Calculated properties

Within DFT (PBE), yttrium gallium aluminum oxide (YGaAl<sub>2</sub>O<sub>6</sub>) (R32) (+1% biaxial strain in the (0001) plane) is found to have a volume per atom of 11 Å³/atom.
Pd8Ge3Si (Pmm2) (at 8 GPa) was studied in r2SCAN meta-GGA, where its density of states within about 0.4 eV of the Fermi energy equals 0.404 states/eV per atom.
Within DFT (PBEsol), NbAsF (Cmmm) is found to have a crystallographic density D<sub>x</sub> of 6.179 g cm⁻³, an average nearest-neighbour interatomic distance of 2.296 Å, a length of lattice vector a of 7.634 Å, a length of lattice vector b of 9.598 Å, a unit cell dimension c of 2.741 Å and a mean bond length between the As site and its 3 nearest neighbours of 2.598 Å.
Within DFT (PBE), Ag<sub>5</sub>AuIn<sub>2</sub> intermetallic (C222) (+1.6% uniaxial strain along [010]) (remark: doubtful: the k-mesh, or the interpolation on it, may be too coarse) is found to have a density of states within about 0.2 eV of the Fermi energy of 0.287 states/eV per atom.
Within DFT (PBE), cubic perovskite HfPbO<sub>3</sub> (started as Pmmm) is found to have a ΔE relative to Pm-3m of 0.00 meV/atom.
EuCoSn<sub>3</sub> intermetallic (Cmmm) was studied in PBE+U, where its volume per atom equals 25 Å³/atom.
Within revPBE, LiAgCS3 (Cc) is found to have a formation enthalpy of -0.3 eV/atom.
Within HSE06@PBE, cesium potassium tin chloride (CsKSn<sub>2</sub>Cl<sub>6</sub>) (P4/mmm) is found to have a calculated minimum direct band gap of 1.037 eV.
A nanosheet of TiZrSe<sub>3</sub>Te was studied in WC (remark: doubtful: it includes the strain energy of another functional's geometry), where its formation enthalpy equals -1.1 eV/atom.
nickel silicide (NiSi) (Pmmn) (-1.2% biaxial strain in the (100) plane) was studied in PET-MAD-S 1.6 (machine-learned potential), where its volume per atom equals 11 Å³/atom. Experimentally, unstrained NiSi (Pnma) has a volume of 12.10 Å³/atom (diffraction).
Be<sub>12</sub>Ni intermetallic (I4/mmm) was studied in WC, where its calculated VBM–CBM gap equals 0.0 eV.
Within r2SCAN meta-GGA, wurtzite InN (P63mc) is found to have a crystallographic density D<sub>x</sub> of 6.839 g cm⁻³, an average nearest-neighbour interatomic distance of 2.164 Å, a length of lattice vector a of 3.551 Å, a unit cell dimension c of 5.729 Å and a mean bond length between the In site and its 4 nearest neighbours of 2.166 Å. Experiment gives InN (P63mc) a density of 6.88 g/cm³ (wurtzite, 300 K) and a = 3.54, c = 5.71 Å (wurtzite).
Within DFT (PBE), barium calcium iridium oxide (Ba<sub>2</sub>CaIrO<sub>6</sub>) (Fm-3m) (+1.6% uniaxial strain along [001]) (remark: not the ground state) is found to have a largest single-site spin moment (m<sub>max</sub>) of 1.127 μ_B, an E(ε) − E(0) of 2.006 meV/atom and a uniaxial stress σ (positive in tension) of 2.745 GPa.
Within SCAN, Sn2Ga2Te5 (P-3m1) (on the lattice of Ge2Ga2Te5) (remark: doubtful) is found to have a density of states within about 0.2 eV of the Fermi energy of 0.423 states/eV per atom.
Within DFT (PBEsol), sodium lanthanum hafnium oxide (NaLaHf<sub>2</sub>O<sub>6</sub>) (I-42m) (+1% uniaxial strain along [001]) is found to have a volume per atom of 13 Å³/atom.
Within DFT (PBE), cadmium phosphide (CdP) (Pbca) is found to have a volume per atom of 22 Å³/atom.
Pb5HgS3Te3 (P3m1) was studied in DFT (PBE) (remark: doubtful: the gap is so narrow that the bands may be crossed or inverted), where its calculated VBM–CBM gap equals 0.0 eV.
Within PBE+D3(BJ), LaYTe6 (Amm2) (+2.4% biaxial strain in the (001) plane) is found to have a longest La–X distance (X = first-shell neighbor) of 3.372 Å and a strain perpendicular to the (001) plane of -1.588 %.
lead zirconium niobium oxide (Pb<sub>2</sub>ZrNbO<sub>6</sub>) (P4mm) was studied in MACE-MPA-0 (machine-learned potential), where its elastic stiffness constant C<sub>44</sub> equals 21.01 GPa.
Within PBE+rVV10L, zirconium niobium carbide (ZrNbC<sub>2</sub>) (P4/mmm) (on the lattice of TiNbC2) is found to have a density of states within about 0.2 eV of the Fermi energy of 0.288 states/eV per atom and an average Fermi velocity of 6.997 10⁵ m/s.
monoclinic Ga<sub>2</sub>O<sub>3</sub> was studied in PBE0@PBE, where its calculated minimum direct band gap equals 4.418 eV. Measurements on it find a smallest direct gap of 4.9 eV (β, ARPES).
L10 CuNi was studied in PW91, where its volume per atom equals 11 Å³/atom.
A nanosheet of vanadium sulfide (VS<sub>2</sub>) (-3% uniaxial strain in its plane, at right angles to a shortest lattice vector) was studied in RPBE, where its net magnetic moment μ equals 0.3 μB/atom.
Within rev-vdW-DF2, TiSi3C4 (P3m1) is found to have a reciprocal of the direction-averaged inverse hole effective mass of 0.728 mₑ.